compound; space group; case; functional; remark; result; expt.
Mn4Pt2Pd2CoNi3; I4mm; -; LDA; doubtful: it includes the strain energy of another functional's geometry; E_form 0.13 eV per atom; -
S8O; Pca21; at 6 GPa; r2SCAN+D3(BJ); -; average volume per atom 18.3 Å³/atom; S8O (Pca21) at ambient pressure: volume 23.66 Å³/atom (diffraction)